Calculated properties

tetragonal Hf5Os4Co [P4/mmm, no. 123] by PBEsol → length of lattice vector a 3.218 angstrom, length of lattice vector c 15.88 angstrom, ρ 17.29 g/cm3, mean nearest-neighbor separation 2.766 angstrom, shortest Co–X distance (X in the first shell) 2.729 angstrom, longest center-to-vertex distance in the Co coordination polyhedron 2.729 angstrom
monoclinic C10H4Cl4N2O2 [C2/c, no. 15], at 1.5 GPa by r2SCAN+D3(BJ) → length of lattice vector a 17.35 angstrom, b lattice parameter 3.991 angstrom, length of lattice vector c 17.20 angstrom, ρ 2.023 g/cm3, mean nearest-neighbor separation 1.347 angstrom, shortest C–X distance (X in the first shell) 1.083 angstrom
tetragonal Au5Ag4 [I4/mmm, no. 139] by r2SCAN → length of lattice vector a 8.753 angstrom, length of lattice vector c 4.092 angstrom, ρ 15.00 g/cm3, mean nearest-neighbor separation 2.897 angstrom
hexagonal Sb2O3 [P6_3mc, no. 186], at 8 GPa by HSE06 → length of lattice vector a 7.278 angstrom, length of lattice vector c 5.584 angstrom, ρ 7.560 g/cm3, mean nearest-neighbor separation 2.062 angstrom, shortest Sb–X distance (X in the first shell) 1.977 angstrom, longest center-to-vertex distance in the Sb coordination polyhedron 2.172 angstrom; vs measured: Sb2O3 (phase not stated) at ambient pressure: density 5.75 g/cm³ (powder)
GaSe2 [P1] by HSE06 → length of lattice vector a 3.898 angstrom, b lattice parameter 6.394 angstrom, length of lattice vector c 7.287 angstrom, ρ 4.663 g/cm3, mean nearest-neighbor separation 2.367 angstrom, shortest Se–X distance (X in the first shell) 2.324 angstrom
rhombohedral RbKSrCr2O8 [R3m, no. 160] by HSE06 → length of lattice vector a 5.744 angstrom, length of lattice vector c 21.60 angstrom, ρ 3.585 g/cm3, mean nearest-neighbor separation 1.864 angstrom, shortest Cr–X distance (X in the first shell) 1.603 angstrom, longest center-to-vertex distance in the Cr coordination polyhedron 1.634 angstrom
hexagonal CaIn2 [P6_3/mmc, no. 194], ε_biax = +3% in the (11-20) plane by r2SCAN → length of lattice vector a 4.995 angstrom, length of lattice vector c 8.046 angstrom, ρ 5.277 g/cm3, mean nearest-neighbor separation 3.051 angstrom, shortest Ca–X distance (X in the first shell) 3.264 angstrom, longest center-to-vertex distance in the Ca coordination polyhedron 4.024 angstrom; vs measured: unstrained CaIn2 (CaIn2 type, P63/mmc): a = 4.9, c = 7.75 Å
tetragonal MgGa2Te4 [I422, no. 97], at 2 GPa by r2SCAN → length of lattice vector a 7.769 angstrom, length of lattice vector c 6.576 angstrom, ρ 5.641 g/cm3, mean nearest-neighbor separation 2.715 angstrom, shortest Te–X distance (X in the first shell) 2.621 angstrom, longest center-to-vertex distance in the Te coordination polyhedron 2.621 angstrom
tetragonal Zr4Ir4FeCoNi2Al4 [I-42m, no. 121] by PBEsol → length of lattice vector a 6.165 angstrom, length of lattice vector c 12.46 angstrom, ρ 10.34 g/cm3, mean nearest-neighbor separation 2.674 angstrom, shortest Ir–X distance (X in the first shell) 2.673 angstrom, longest center-to-vertex distance in the Ir coordination polyhedron 2.684 angstrom
tetragonal LuCoGa5 [P4/mmm, no. 123] by r2SCAN → length of lattice vector a 4.147 angstrom, length of lattice vector c 6.672 angstrom, ρ 8.431 g/cm3, mean nearest-neighbor separation 2.574 angstrom, shortest Ga–X distance (X in the first shell) 2.434 angstrom, longest center-to-vertex distance in the Ga coordination polyhedron 2.932 angstrom; vs measured: a = 4.184, c = 6.718 Å (HoCoGa5-type tetragonal, single crystal)
orthorhombic BaSrSnO4 [Cmc2_1, no. 36] by HSE06 → length of lattice vector a 5.804 angstrom, b lattice parameter 12.92 angstrom, length of lattice vector c 5.835 angstrom, ρ 6.188 g/cm3, mean nearest-neighbor separation 2.190 angstrom
monoclinic NiTi2Ge2 [C2/m, no. 12] by r2SCAN → length of lattice vector a 9.425 angstrom, b lattice parameter 3.834 angstrom, length of lattice vector c 9.164 angstrom, ρ 6.739 g/cm3, mean nearest-neighbor separation 2.416 angstrom, lattice angle β of the conventional cell 116.9 degrees
tetragonal KLaRu2O6 [P4/mmm, no. 123] by PBEsol → length of lattice vector a 3.950 angstrom, length of lattice vector c 7.640 angstrom, ρ 6.635 g/cm3, mean nearest-neighbor separation 2.091 angstrom
orthorhombic Sr4Ag3Sn [Pmm2, no. 25] by PBEsol → length of lattice vector a 4.449 angstrom, b lattice parameter 4.766 angstrom, length of lattice vector c 11.81 angstrom, ρ 5.258 g/cm3, mean nearest-neighbor separation 3.095 angstrom
monoclinic BaSr5Au4Zn4As8 [C2/m, no. 12], at 1 GPa by r2SCAN → length of lattice vector a 32.42 angstrom, b lattice parameter 4.402 angstrom, length of lattice vector c 7.620 angstrom, ρ 6.987 g/cm3, mean nearest-neighbor separation 2.725 angstrom, shortest Au–X distance (X in the first shell) 2.516 angstrom
rhombohedral AgZnIn2 [R-3m, no. 166], ε_biax = -1.2% in the (0001) plane by r2SCAN → length of lattice vector a 3.248 angstrom, length of lattice vector c 26.71 angstrom, ρ 8.225 g/cm3, mean nearest-neighbor separation 2.901 angstrom, shortest Ag–X distance (X in the first shell) 2.931 angstrom, longest center-to-vertex distance in the Ag coordination polyhedron 3.248 angstrom
tetragonal CoFe6Ni7 [P4/mmm, no. 123], at 1.5 GPa by r2SCAN → length of lattice vector a 2.496 angstrom, length of lattice vector c 24.77 angstrom, ρ 8.663 g/cm3, mean nearest-neighbor separation 2.489 angstrom, mean Co-site bond distance (CN = 12) 2.475 angstrom
HfSn3S7Se [R3m] by HSE06 → length of lattice vector a 7.446 angstrom, length of lattice vector c 17.95 angstrom, ρ 4.844 g/cm3, mean nearest-neighbor separation 2.571 angstrom, shortest S–X distance (X in the first shell) 2.559 angstrom, longest center-to-vertex distance in the S coordination polyhedron 2.579 angstrom
Mo4Mn5CrCo2 [C2/m] by r2SCAN → length of lattice vector a 7.973 angstrom, b lattice parameter 4.620 angstrom, length of lattice vector c 8.335 angstrom, ρ 9.474 g/cm3, mean nearest-neighbor separation 2.443 angstrom, lattice angle β of the conventional cell 108.9 degrees
tetragonal NaTaF6 [P4_2/mcm, no. 132] by HSE06 → length of lattice vector a 4.957 angstrom, length of lattice vector c 9.369 angstrom, ρ 4.587 g/cm3, mean nearest-neighbor separation 1.962 angstrom, shortest Na–X distance (X in the first shell) 2.366 angstrom, longest center-to-vertex distance in the Na coordination polyhedron 2.366 angstrom
monoclinic PdCo3SiGe3 [Cm, no. 8] by r2SCAN → length of lattice vector a 11.65 angstrom, b lattice parameter 3.589 angstrom, length of lattice vector c 5.432 angstrom, ρ 8.161 g/cm3, mean nearest-neighbor separation 2.318 angstrom, lattice angle β of the conventional cell 108.6 degrees
orthorhombic NbMoNi3Al3 [Pmm2, no. 25] by r2SCAN → length of lattice vector a 4.162 angstrom, b lattice parameter 4.235 angstrom, length of lattice vector c 6.063 angstrom, ρ 6.929 g/cm3, mean nearest-neighbor separation 2.508 angstrom
tetragonal CS2 [P4_2/mnm, no. 136], at 1.5 GPa by r2SCAN+rVV10 → length of lattice vector a 4.927 angstrom, length of lattice vector c 5.611 angstrom, ρ 1.856 g/cm3, mean nearest-neighbor separation 1.549 angstrom, shortest C–X distance (X in the first shell) 1.549 angstrom, longest center-to-vertex distance in the C coordination polyhedron 1.549 angstrom; vs measured: CS2 (Cmce) at ambient pressure: density 1.554 g/cm³
triclinic C5H13N3O3 [P-1, no. 2], ε_biax = -2% in the (001) plane by r2SCAN+D3(BJ) → length of lattice vector a 6.287 angstrom, b lattice parameter 6.543 angstrom, length of lattice vector c 10.51 angstrom, ρ 1.332 g/cm3, mean nearest-neighbor separation 1.108 angstrom, shortest C–X distance (X in the first shell) 1.087 angstrom; vs measured: C5H13N3O3 (P-1): a = 6.439, b = 6.765, c = 10.527 Å (single crystal, 120 K, single-crystal X-ray diffraction, on the paper's own axes)
tetragonal AgCu [P4/mmm, no. 123] by r2SCAN → length of lattice vector a 2.774 angstrom, length of lattice vector c 3.754 angstrom, ρ 9.853 g/cm3, mean nearest-neighbor separation 2.715 angstrom, shortest Ag–X distance (X in the first shell) 2.715 angstrom, longest center-to-vertex distance in the Ag coordination polyhedron 2.774 angstrom; vs measured: AgCu (amorphous): density 9.75 g/cm³ (metallic glass)
LuBiO3 [R3c] by HSE06 → length of lattice vector a 5.996 angstrom, length of lattice vector c 15.16 angstrom, ρ 9.119 g/cm3, mean nearest-neighbor separation 2.170 angstrom
orthorhombic CO2 [Cmce, no. 64], at 0.5 GPa by r2SCAN+rVV10 → length of lattice vector a 5.202 angstrom, ρ 1.878 g/cm3, mean nearest-neighbor separation 1.160 angstrom, shortest C–X distance (X in the first shell) 1.160 angstrom, longest center-to-vertex distance in the C coordination polyhedron 1.160 angstrom; vs measured: CO2 (cubic, Pa-3) at ambient pressure: density 1.56 g/cm³ (194 K)
SiSe2 [P-3m1], +2.25% biaxial strain in the (0001) plane by HSE06+D3 → length of lattice vector a 3.536 angstrom, length of lattice vector c 6.189 angstrom, ρ 4.610 g/cm3, mean nearest-neighbor separation 2.471 angstrom, shortest Se–X distance (X in the first shell) 2.471 angstrom, longest center-to-vertex distance in the Se coordination polyhedron 2.471 angstrom; vs measured: unstrained SiSe2 (phase not stated): density 3.665 g/cm³
orthorhombic WIr5 [Amm2, no. 38], ε_biax = -2.4% in the (100) plane by r2SCAN → length of lattice vector a 4.472 angstrom, b lattice parameter 2.692 angstrom, length of lattice vector c 14.01 angstrom, ρ 22.55 g/cm3, mean nearest-neighbor separation 2.679 angstrom, shortest W–X distance (X in the first shell) 2.662 angstrom
PtC2O4 [P21/c] by PBEsol (remark: doubtful: a label or description may not fit the structure that was computed) → length of lattice vector a 5.118 angstrom, b lattice parameter 7.441 angstrom, length of lattice vector c 6.313 angstrom, lattice angle β of the conventional cell 126.5 degrees
orthorhombic Hf2Ni2SiGe3 [Amm2, no. 38] by r2SCAN → length of lattice vector a 3.964 angstrom, b lattice parameter 3.656 angstrom, length of lattice vector c 16.94 angstrom, ρ 9.743 g/cm3, mean nearest-neighbor separation 2.390 angstrom
trigonal InSbSSe2 [P3m1, no. 156], uniaxial strain ∥ [11-20]: -1% by r2SCAN+D3(BJ) → length of lattice vector a 3.953 angstrom, length of lattice vector c 9.413 angstrom, ρ 5.607 g/cm3, mean nearest-neighbor separation 2.711 angstrom, shortest Sb–X distance (X in the first shell) 2.740 angstrom, longest center-to-vertex distance in the Sb coordination polyhedron 2.911 angstrom